First-principles data

zinc germanium nitride (R-3m) | LDA | volume 9.2 Å³/atom [experiment: ZnGeN2 (Pna21): volume 11.40 Å³/atom (diffraction)]
Hf3N4 (Fd-3m) | LDA | calculated band gap 0.79 eV [experiment: Hf3N4 (cubic (c-Hf3N4), I-43d): band gap 1.8 eV]